Calculations on AlGa$_2$B$_2$As$_5$ [Cm] with MACE-MPA-0 (machine-learned potential) yield a lowest zone-centre optic mode frequency (negative when imaginary) of 64.54 cm⁻¹. Calculations on Pb5SSe2Te2 [I4mm] with DFT-r2SCAN yield a calculated bandgap of 0.77 eV. With WC, we obtain for barium disulfide [Immm] a calculated E$_g$^dir of 1.138 eV. With DFT-r2SCAN, we obtain for Ga2BP3 [I-4m2] a formation enthalpy of -0.31 eV per atom. With DFT-PBEsol, we obtain for Sr$_3$STe$_2$ [P-3m1] (remark: without LO-TO splitting) a highest Γ-point phonon frequency of 206 cm⁻¹. With DFT-r2SCAN, we obtain for GaCd$_2$AgSeS$_3$ [Cm] a volume of 24.2 Å³/atom. Calculations on Cs$_2$TeCl$_4$I$_2$ [I4/mmm] with DFT-r2SCAN yield a volume of 37.8 Å³/atom. Calculations on RuTiAl [I4mm] with SevenNet-l3i5 (machine-learned potential) yield a C44 of 32.00 GPa, a ν$_H$ of 0.431, a polycrystalline P-wave velocity of 5.305 km s⁻¹, a transverse sound velocity v$_t$ of the polycrystalline aggregate of 1.851 km s⁻¹ and a Debye temperature derived from elastic moduli of 255.4 K. With DFT-r2SCAN, we obtain for ordered Ga$_{0.5}$Al$_{0.5}$P$_{0.5}$Sb$_{0.5}$ [R3m] a volume of 24.5 Å³/atom. Calculations on ordered PbSnSe$_{0.5}$STe$_{0.5}$ [Pmmm] with DFT (LDA) yield a formation enthalpy of -0.42 eV per atom. Calculations on ScVO4 [P2/c] (-2.4% uniaxial strain along [010], other dimensions held) with DFT-r2SCAN yield a total energy per atom referenced to zero strain of 3.648 meV atom⁻¹ and a uniaxial stress (+ tensile, − compressive) of -5.024 GPa. Calculations on ordered Mg$_{0.2}$Hg$_{0.8}$S$_{0.8}$Se$_{0.2}$ [R3m] ((0001) biaxial strain, ε = +1.6%) with DFT-r2SCAN yield an a of 4.271 angstrom, a lattice constant c of 50.32 angstrom, a volumetric mass density of 6.480 g/cc, an average distance from each atom to its closest neighbor of 2.558 angstrom, a minimum first-shell distance around Mg of 2.455 angstrom and a longest Mg bond length in the first coordination shell of 2.578 angstrom. Calculations on Hf4TiS6Se4 [P3m1] with r2SCAN+D3(BJ) yield a volumetric mass density of 6.152 g/cc, an average distance from each atom to its closest neighbor of 2.551 angstrom, an a of 3.640 angstrom, a lattice constant c of 29.88 angstrom and a ⟨d⟩ from the Ti site to its 6 NNs of 2.522 angstrom. With EV93, we obtain for zinc-blende boron phosphide (under +4.5% shear between [001] and [110]) a calculated E$_g$^dir of 2.759 eV. When BP (F-43m) is measured, the smallest direct gap is 4.25 eV (film, photo- and electroreflectance). Calculations on GaCuPdMg [F-43m] with rVV10+SOC yield a lowest zone-centre optic mode frequency (negative when imaginary) of 103.6 cm⁻¹. Calculations on strontium pyroantimonate weberite ((001) biaxial strain, ε = -1.6%) with r2SCAN+D4 yield an average high-frequency dielectric constant of 3.653 and a directionally averaged long-wavelength refractive index of 1.911. Calculations on KNaSn2Bi2 [P4mm] with DFT-PBEsol yield a calculated bandgap of 0.00 eV. Calculations on W3N [P6322] with HSEsol (remark: without LO-TO splitting) yield a highest Γ-point phonon frequency of 666 cm⁻¹. Calculations on magnesium orthostannate [Cmc2$_1$] with DFT-PBEsol yield a static dielectric constant ε$_0$ of 14.8. In experiments on Mg2SnO4 (alloy, Fd-3m), the static permittivity is 7.6 (microwave cavity). With vdW-DF2, we obtain for strontium pyrovanadate [C2/m] a formation enthalpy of -3.18 eV per atom. Calculations on Cd5Se3Te2 [R3m] with DFT-PBEsol yield a volume of 30.5 Å³/atom. With vdW-DF2, we obtain for lead metatantalate [C2/m] a calculated bandgap of 3.17 eV. Calculations on ordered AlP$_{0.25}$As$_{0.5}$Sb$_{0.25}$ [R3m] (under uniaxial strain of +2% in the [0001] direction) with DFT-r2SCAN yield a total energy per atom referenced to zero strain of 3.949 meV atom⁻¹ and a uniaxial stress (+ tensile, − compressive) of 2.655 GPa. With PET-OMat-S (machine-learned potential), we obtain for molybdenum monoarsenide [P6$_3$/mmc] a volume of 16.3 Å³/atom. With DFT-PBEsol, we obtain for Al$_2$Ru$_3$Mo [Cmmm] a lowest zone-centre optic mode frequency (negative when imaginary) of 122.2 cm⁻¹, an EPC constant λ of 0.329 and a mean free path l$_e$ of conduction electrons at room temperature of 10.14 nm. With DFT-r2SCAN, we obtain for CuInSb$_2$ [P2/m] (in the InAuSb$_2$ lattice) a D(E) averaged from about 0.2 eV below to about 0.2 eV above E$_F$ of 0.472 states/eV per atom, a direction-averaged Drude plasma frequency of 6.188 eV and a ρ$_{0λ}$ averaged over transport directions of 12.10 10⁻¹⁶ Ω m². Calculations on MnNb$_5$ [Cmmm] with DFT-r2SCAN yield a D(E) averaged from about 0.2 eV below to about 0.2 eV above E$_F$ of 0.945 states/eV per atom. With DFT-PBEsol, we obtain for Sc2ZrTiAu8 [I4/mmm] a B$_0$ of 156 GPa. Calculations on Au$_3$LiNa$_2$C$_6$ [R32] with DFT-r2SCAN yield a volume of 19.3 Å³/atom. Calculations on PbAlTe$_3$ [P-31m] with r2SCAN+rVV10 yield a volume of 31.5 Å³/atom. With DFT-r2SCAN, we obtain for ordered Sc$_{0.375}$In$_{0.375}$Al$_{0.25}$N [P2/m] an average high-frequency dielectric constant of 7.548 and a directionally averaged long-wavelength refractive index of 2.747. Calculations on GaSc$_3$O$_6$ [Cmc2$_1$] (under 12 GPa) with DFT-r2SCAN yield an a of 8.119 angstrom, a lattice constant b of 10.17 angstrom, a lattice constant c of 5.036 angstrom, a volumetric mass density of 4.803 g/cc, an average distance from each atom to its closest neighbor of 1.923 angstrom and a ⟨d⟩ from the Sc site to its 7 NNs of 2.151 angstrom.